HSEsol predicts that a (100) surface slab of AlCu₈ (approx. thickness: 8 Å, orientation: {110} (parent cubic basis), substitution: Co for outermost Cu) has a theoretical band gap of 0.00 eV.
r²SCAN+D3(BJ) predicts that a (100)-oriented GaPt₂SrGe surface (#129) (6.5 Å slab) has a theoretical band gap of 0.00 eV.
PBEsol gives a (110)-oriented LiI surface (#225) (10.5 Å slab) a theoretical band gap of 3.57 eV. In experiments on bulk LiI (Fm-3m), the band gap is 6.4 eV.
HSE06 gives a (010)-oriented Cu₃NiPt surface (#44) (3.5 Å slab) a theoretical band gap of 0.00 eV.
HISS predicts that a (100)-oriented SnGaCu₂La surface (#129) (4.4 Å slab) has a theoretical band gap of 0.00 eV.
r²SCAN predicts that a (112̄0)-oriented Sr₂AsCl surface (#166) (11.1 Å slab) has a theoretical band gap of 1.10 eV.
TASK predicts that La₅As₃PSb (#8) has a theoretical band gap of 0.16 eV.
r²SCAN gives a (101)-oriented Ru₅TaSi₄ surface (#123) (8.6 Å slab) a theoretical band gap of 0.00 eV.
MS-PBEl gives the (10-10) surface of YRhZn (P-62m) (18.3 Å film) a theoretical band gap of 0.00 eV.
PBEsol gives a (110)-oriented Al₄Ni₃Rh surface (#123) (10.2 Å slab) a theoretical band gap of 0.00 eV.
HSEsol+SOC predicts that a (101̄0)-oriented Au₂Nb surface (#191) (16.0 Å slab) has a theoretical band gap of 0.00 eV.
r²SCAN+rVV10 gives a (100)-oriented Sc₅SbTe₄ surface (#87) (9.2 Å slab) a theoretical band gap of 0.00 eV.